Simulation summary

Mg3Ni2O6 (space group I4/mmm) by PBEsol → volume per atom 10.1 A^3/atom
Ti$_{4}$Mo$_{3}$ (space group C2/m) by r2SCAN → volume per atom 16.1 A^3/atom
RbMnVCl$_{6}$ (space group P312) by r2SCAN → volume per atom 29.0 A^3/atom
SrBiO$_{3}$ (space group R3) by PBEsol+D3(BJ) → volume per atom 16.3 A^3/atom; vs experiment: SrBiO3 (P21/c): volume 15.38 Å³/atom (diffraction)